Calculated properties

[PBEsol] BaHo2PdO5 [P4/mbm]: V/N = 13 Å^3/atom; vs expt.: volume 13.84 Å³/atom (diffraction)